Crystal; Space group; Case; Functional; Remark; Result; experimental value
ZnPtO2; P4_2/mmc; -; DFT-HSE06; -; theoretical least direct gap 2.31 eV; -
Cs2GaH3; P6_3mc; -; HSEsol; -; "theoretical least direct gap 2.52 eV; density 3.76 g/cm³; energy above competing phases 29 meV/atom"; -
chalcopyrite TlAgTe2; -; -; DFT-HSE06; -; "theoretical least direct gap 0.11 eV; density 6.69 g/cm³; energy above competing phases 7 meV/atom"; -
ordered Cs0.5K0.5USi2O7; Amm2; -; DFT-r2SCAN; -; theoretical least direct gap 1.79 eV; -
Cu3(PO4)2; P-1; -; DFT-r2SCAN; -; theoretical least direct gap 1.28 eV; -
Tm(OH)3; P1; -; DFT-HSE06; 4f levels left out; theoretical least direct gap 6.70 eV; -
Li2WO4; P2/c; -; DFT-HSE06; -; "theoretical least direct gap 5.00 eV; theoretical band gap with spin-orbit coupling 4.89 eV; density 5.84 g/cm³; energy above competing phases 102 meV/atom"; Li2WO4 (R-3): optical gap 4.1 eV (direct-transition Tauc fit, Kubelka-Munk Tauc plot)
Cd3TiO5; P3m1; -; DFT-HSE06; -; "theoretical least direct gap 2.05 eV; density 6.80 g/cm³; energy above competing phases 110 meV/atom"; -
Ag2PS3; C2/m; -; r2SCANh; -; "theoretical least direct gap 2.79 eV; density 4.10 g/cm³; energy above competing phases 42 meV/atom"; -
Fr3AuSn4; Pmmn; -; DFT-HSE06; -; theoretical least direct gap 1.23 eV; -
Cs2NaVO4; P2_1/m; -; DFT-PBE; -; theoretical least direct gap 3.98 eV; -
BaPoF4; I4/mcm; -; DFT-r2SCAN; -; theoretical least direct gap 2.26 eV; -
K2CS3·2H2O; P1; -; DFT-HSE06; -; theoretical least direct gap 2.83 eV; -
icosahedral boron arsenide (B6As); -; -; DFT-HSE06; -; theoretical least direct gap 3.54 eV; B6As (R-3m): smallest direct gap 3.46 eV (film, room-temperature spectroscopic ellipsometry)
CsSb; P2_12_12_1; -; DFT-HSE06; -; theoretical least direct gap 1.12 eV; band gap 0.8 eV
Na4SiS4; P-421c; -; DFT-r2SCAN; -; theoretical least direct gap 3.45 eV; -
UO2(OH)2; Cmce; -; DFT-HSE06; -; theoretical least direct gap 3.91 eV; -
OH2I2; P2_1; -; r2SCAN+D4; -; theoretical least direct gap 1.94 eV; -
CaAlBO4; P1; -; DFT-r2SCAN; -; theoretical least direct gap 5.78 eV; -
RbLaHf2O6; Cmmm; spin polarization neglected; r2SCAN+rVV10; -; theoretical least direct gap 3.91 eV; -
CeVO4; P3121; -; DFT-HSE06; -; theoretical least direct gap 2.89 eV; CeVO4 (I41/amd): band gap 1.8 eV (powder, diffuse reflectance)
Ni2ScRuO6; R3; -; r2SCAN+U; -; theoretical least direct gap 1.09 eV; -
Ca(BF4)F; I-4m2; -; DFT-HSE06; -; "theoretical least direct gap 9.10 eV; density 2.33 g/cm³"; -
Ge2(CN2)N2; Pc; -; DFT-r2SCAN; -; theoretical least direct gap 3.99 eV; -
Li2ReO3; R-3c; -; DFT-r2SCAN; -; theoretical least direct gap 1.63 eV; -
Rb3Gd5O9; P3m1; -; DFT-r2SCAN; -; theoretical least direct gap 2.92 eV; -
P3O4F5; Cm; -; DFT-HSE06; -; theoretical least direct gap 6.98 eV; -
Be2(BO3)Br; C2; -; r2SCAN+rVV10; -; theoretical least direct gap 5.68 eV; -
BaPb2F6; I4/mmm; -; PBE0; -; "theoretical least direct gap 6.82 eV; density 6.71 g/cm³; energy above competing phases 5 meV/atom"; -
LiPO3; Aem2; -; DFT-HSE06; -; theoretical least direct gap 7.91 eV; -
ordered Rb0.5K0.5Au; I4_1/amd; -; DFT-PBE; -; theoretical least direct gap 2.33 eV; -
hexagonal Li2O2; -; -; DFT-HSE06; -; theoretical least direct gap 4.45 eV; optical gap 3.0 eV (powder, 295 K, UV/Vis diffuse reflectance)